TASK predicts that Hf$_3$S$_2$Se$_3$Te [P3m1, #156] ((0001)-plane biaxial strain: -2.4%) has a density of states within about 0.2 eV of the Fermi energy of 0.149 states/eV per atom. r2SCAN predicts that LiIrTe$_2$ [P$\bar{3}$m1, #164] (shear strain of +4.5% between the [11$\bar{2}$0] and [1$\bar{1}$00] directions) (remark: doubtful: the gap is so narrow that the bands may be crossed or inverted) has a computed lowest direct bandgap of 0.619 eV. vdW-DF3-opt1 predicts that Sc$_3$NbN$_4$ [Cmmm, #65] has an atomic volume of 11 Å³ per atom. PBEsol predicts that germanium(IV) sulfide [I$\bar{4}$2d, #122] (-1.2% axial strain in the [110] direction) has a strain energy E$_s$ of 0.182 meV per atom and a longitudinal stress in uniaxial tension (+) or compression (−) of -0.202 GPa. HSE06+D3(BJ) predicts that 1T-niobium diselenide (+1.5% axial strain in the [1$\bar{1}$00] direction) has a density of states within about 0.2 eV of the Fermi energy of 0.436 states/eV per atom, an average Fermi velocity of 6.147 10⁵ m/s, a strain energy E$_s$ of 2.298 meV per atom and a longitudinal stress in uniaxial tension (+) or compression (−) of 2.189 GPa. PBEsol gives CaYPS [R3m, #160] an atomic volume of 22 Å³ per atom. PET-OMat-S (machine-learned potential) predicts that CaGaAlSe$_4$ [Cmcm, #63] has a Hill shear modulus of 16.10 GPa, a Young's modulus (Voigt–Reuss–Hill average) of 42.95 GPa, a highest Γ-point phonon frequency of the simulation cell of 369.1 cm^-1, a Hill-averaged Poisson ratio of 0.334, a speed of sound (longitudinal, polycrystalline) of 4.037 km/s and a transverse wave speed c$_T$ in a polycrystalline solid of 2.017 km/s. HSE06 gives gamma''-NbNi3 [I4/mmm] (+1% uniaxial strain along [110]) a computed band gap of 0.0 eV. HISS predicts that Ir$_4$Mg$_3$In$_5$ [P$\bar{4}$3m, #215] has a computed band gap of 0.0 eV. r²SCAN+SOC predicts that PtPd$_6$Au [Fm$\bar{3}$m, #225] has a computed band gap of 0.0 eV. mBEEF predicts that Pb$_4$Se$_2$STe [Pm, #6] has an E$_f$ of -0.4 eV/atom. rVV10 predicts that Y$_4$PNS$_2$ [P2/m, #10] (remark: doubtful: it includes the strain energy of another functional's geometry) has an E$_f$ of -1.9 eV/atom. r2SCAN predicts that MgHgO$_2$ [R$\bar{3}$m, #166] has a unit cell dimension a of 3.196 Å, a length of lattice vector c of 18.12 Å, a mass density of 7.984 g/cm³ and a mean nearest-neighbour (NN) spacing of 2.025 Å. PET-OMAD-S (machine-learned potential) gives CuInPbTe3Se [P1] an E$_f$ of -0.1 eV/atom. r2SCAN predicts that ZrSiO4 [F-43m] has an atomic volume of 23 Å³ per atom. When ZrSiO4 (I41/amd) is measured, the volume is 10.95 Å³/atom (diffraction). BEEF-vdW gives TiTaMo$_2$ [F$\bar{4}$3m, #216] an atomic volume of 16 Å³ per atom. rVV10 gives HfSnPtSe$_6$ [R3, #146] ((0001)-plane biaxial strain: -2.4%) a strain energy E$_s$ of 9.400 meV per atom and a ⟨σ$_∥$⟩ (tension positive) of -2.514 GPa. HSE06 gives Re$_2$STe$_3$ [P$\bar{3}$m1, #164] a density of states within about 0.4 eV of the Fermi energy of 0.627 states/eV per atom. PBEsol gives AgCuC2 [C2/m] a density of states within about 0.2 eV of the Fermi energy of 0.350 states/eV per atom, an average Fermi velocity of 6.272 10⁵ m/s, a Hill shear modulus of 38.05 GPa, a Young's modulus (Voigt–Reuss–Hill average) of 105.8 GPa, a Drude plasma energy ħω_p averaged over directions of 6.004 eV and a bulk resistivity × MFP, directional mean of 9.330 10⁻¹⁶ Ω m². HSE06+BSE gives Rb2CaCl2I2 [I4/mmm] (at 6 GPa) a RI at 589 nm (incl. excitons) of 2.000. HSE06 predicts that InAl$_2$N$_3$ [P$\bar{3}$m1, #164] has a computed lowest direct bandgap of 4.234 eV. rVV10 gives aluminium telluride [R$\bar{3}$m, #166] a density of states within about 0.2 eV of the Fermi energy of 0.253 states/eV per atom. PET-MAD-S 1.6 (machine-learned potential) predicts that Au3In [Pmmn] (-3% uniaxial strain along [001], other dimensions held) has a wavenumber of the lowest-lying optical phonon at the Brillouin zone centre (negative if imaginary) of 44.60 cm^-1. HSE06 predicts that PdAu [P$\bar{3}$m1, #164] has a density of states within about 0.2 eV of the Fermi energy of 0.592 states/eV per atom and an average Fermi velocity of 5.267 10⁵ m/s. MACE-MPA-0 (machine-learned potential) gives InGaS$_2$ [P2$_1$/m, #11] ((010)-plane biaxial strain: +0.8%) an atomic volume of 31 Å³ per atom. PBEsol gives Sc3SeTe2 [Immm] a density of states within about 0.2 eV of the Fermi energy of 0.641 states/eV per atom, a Hill shear modulus of 34.56 GPa, a Young's modulus (Voigt–Reuss–Hill average) of 89.64 GPa, a Hill-averaged Poisson ratio of 0.297, a speed of sound (longitudinal, polycrystalline) of 4.593 km/s and a transverse wave speed c$_T$ in a polycrystalline solid of 2.468 km/s. MACE-MPA-0 (machine-learned potential) predicts that Sc2Al3N5 [Imm2] has an atomic volume of 12 Å³ per atom. PBEsol predicts that ScZrRhCu [F$\bar{4}$3m, #216] has a density of states within about 0.2 eV of the Fermi energy of 0.746 states/eV per atom, an average Fermi velocity of 3.925 10⁵ m/s, a Hill shear modulus of 40.97 GPa, a Young's modulus (Voigt–Reuss–Hill average) of 112.0 GPa, a c$_{11}$ of 180.4 GPa and a c$_{12}$ of 119.4 GPa. r2SCAN gives SnFe$_3$Ge$_2$ [P6/mmm, #191] a unit cell dimension a of 5.191 Å, a length of lattice vector c of 4.047 Å, a mass density of 7.586 g/cm³, a mean nearest-neighbour (NN) spacing of 2.531 Å, a minimum distance from Fe to its nearest neighbors of 2.518 Å and a distance from Fe to its farthest first-shell neighbor of 2.596 Å. r2SCAN gives Pt$_3$Ag$_2$ [P$\bar{3}$m1, #164] a mass density of 16.74 g/cm³, a mean nearest-neighbour (NN) spacing of 2.766 Å, a unit cell dimension a of 2.766 Å, a length of lattice vector c of 11.99 Å and an Ag-site bond length averaged over the 12 nearest neighbours of 2.823 Å. r²SCAN0 gives TiAuIn [F$\bar{4}$3m, #216] a computed lowest direct bandgap of 1.983 eV. PBEsol gives AlIn2AuO6 [P-1] a wavenumber of the lowest-lying optical phonon at the Brillouin zone centre (negative if imaginary) of 116.3 cm^-1, an average electronic part of the relative permittivity of 5.731 and a long-wavelength refractive index n$_∞$ averaged over polarisation directions of 2.394.